| Compound | Symmetry | Case | Functional | Remark | Result | experiment |
|---|---|---|---|---|---|---|
| Ti2Pt2NiCuAl2 | P-4m2 | - | DFT-LDA | - | calculated band gap 0.00 eV | - |
| Ti3Se2Te4 | P-3m1 | - | HSE06+D3(BJ) | - | density of states within about 0.2 eV of the Fermi level 0.299 states/eV per atom | - |
| Co7Al | Fm-3m | - | DFT-LDA | - | density of states within about 0.2 eV of the Fermi level 1.473 states/eV per atom; spin polarisation near the Fermi level -57.07 %; largest spin moment on one atom 1.415 μB | - |
| Cs2LiSbBr6 | Fm-3m | - | GW (G0W0 from r²SCAN) | - | calculated smallest direct gap 4.392 eV | - |
| ZnSnAs2 | P-4m2 | - | r2SCAN meta-GGA | - | lowest optical phonon at the zone centre (negative if imaginary) 63.36 cm⁻¹; mean lattice thermal conductivity at 300 K 21.01 W/(m K); lattice thermal conductivity across the c axis at 300 K 21.92 W/(m K); lattice thermal conductivity along the c axis at 300 K 19.17 W/(m K); mean lattice thermal conductivity at 300 K with a single isotope of each element 21.70 W/(m K) | ZnSnAs2 (chalcopyrite, I-42d): thermal conductivity = 15 W/(m K) (300 K) |
| TaVNbRu | Imma | - | optPBE-vdW | - | energy of formation -0.21 eV per atom | - |
| Ti2Rh | I4/mmm | -2.4% biaxial strain in the (001) plane | DFT (PBEsol) | - | lowest optical phonon at the zone centre (negative if imaginary) 184.5 cm⁻¹ | - |
| GaAlIn2SbAs3 | Pmm2 | - | r2SCAN meta-GGA | - | lowest optical phonon at the zone centre (negative if imaginary) 54.89 cm⁻¹ | - |
| Ca3GeO | Imma | +2.25% biaxial strain in the (001) plane | MACE-MPA-0+D3(BJ) (machine-learned potential) | without LO-TO splitting | top optical phonon 348 cm⁻¹ | - |
| LiAgAl2Se4 | I-42m | - | mTASK | - | mean electron mass 0.29 electron masses | - |
| BiSeCl (bismuth selenide chloride) | P63mc | - | DFT-LDA | - | calculated smallest direct gap 1.160 eV | - |
| Pb3Sn3Se2Te4 | C2/m | +1.5% biaxial strain in the (010) plane | DFT (PBEsol) | - | volume 31.2 Å³ per atom | - |
| ordered In2.5Ga0.5S4 | I-4 | at 6 GPa | HISS | - | density of states within about 0.4 eV of the Fermi level 0.087 states/eV per atom | - |
| Y2ScNa3O6 | C2/m | - | r2SCAN meta-GGA | - | energy of formation -3.06 eV per atom | - |
| Sr2BiSbO6 | R-3 | - | HSE06 hybrid DFT | - | calculated smallest direct gap 4.095 eV | - |
| CaMg2AsP | P3m1 | 3 + 3 superlattice | PET-MAD-S 1.6 (machine-learned potential) | - | energy of formation -1.14 eV per atom | - |
| Li2BaMg2Si2 | R-3m | - | r2SCAN meta-GGA | - | energy of formation -0.37 eV per atom | - |
| Hf7Ir | I4/mmm | - | HSE06 hybrid DFT | - | energy of formation -0.09 eV per atom | - |
| YCu2Al3 | P6/mmm | - | DFT (PBEsol) | without LO-TO splitting | top optical phonon 472 cm⁻¹ | - |
| Al2Te5 | Cmc21 | - | HSE06+D3 | - | volume 33.2 Å³ per atom | - |
| bismuthinite (bismuth sulphide) | Pnma | - | vdW-DF2 | - | calculated band gap 1.31 eV | band gap = 1.3 eV (orthorhombic) |
| LuZrGe4 | Pm | - | DFT (PBEsol) | doubtful: it relaxed to a cell whose proportions differ from the given one's by over 8% | density of states within about 0.2 eV of the Fermi level 0.281 states/eV per atom; shear modulus (Hill average) 72.59 GPa; Young's modulus (Hill average) 175.3 GPa; Poisson's ratio (Hill average) 0.207; longitudinal speed of sound in a polycrystal 4.851 km/s; transverse speed of sound in a polycrystal 2.947 km/s | - |
| Zr3AgZn2 | P4/mmm | +0.8% biaxial strain in the (001) plane | PET-MAD-S 1.6 (machine-learned potential) | - | lowest optical phonon at the zone centre (negative if imaginary) 81.67 cm⁻¹ | - |
| CuHg2InTe4 | Cm | +3.6% biaxial strain in the (010) plane | N12 | - | lowest optical phonon at the zone centre (negative if imaginary) 25.06 cm⁻¹ | - |